As₃Ga₆InSb₄ (R3m), (0001) plane strained biaxially by -3% | HSE06 | calculated band gap: 0.00 eV
VCo3 (P63/mmc), -2% biaxial strain in the (10-10) plane | MACE-MPA-0 (machine-learned potential) | volume: 10.7 Å³/atom [experiment: unstrained VCo3 (P6/mmm): volume 11.21 Å³/atom (diffraction)]
MoCr2Ge (Ama2) | MS2 | density of states within about 0.2 eV of the Fermi level: 0.669 states/eV per atom
Cu₂GeMnS₂Te₂ (C2) | SevenNet-l3i5 (machine-learned potential) | lowest optical phonon at the zone centre (negative if imaginary): 55.83 cm⁻¹
C₂Mn₃Zn (P6₃/mmc), magnetic ordering: ferromagnetic | PBEsol | bulk modulus: 190 GPa
AuO₂Rb₅Se (P4/mmm) | PBEsol | shear modulus (Hill average): 10.41 GPa | Young's modulus (Hill average): 27.26 GPa | elastic constant C11: 43.79 GPa | elastic constant C12: 7.68 GPa | elastic constant C13: 13.40 GPa
CdGeI₄ (C2/m) | LDA (remark: doubtful) | hole mass (harmonic mean over directions): 0.816 m_e
PbZn7O8 (P3m1), +4.5% biaxial strain in the (0001) plane, other dimensions held | r²SCAN | hole mass (harmonic mean over directions): 1.953 m_e | energy relative to the unstrained cell: 41.67 meV/atom | mean in-plane stress, positive in tension: 10.51 GPa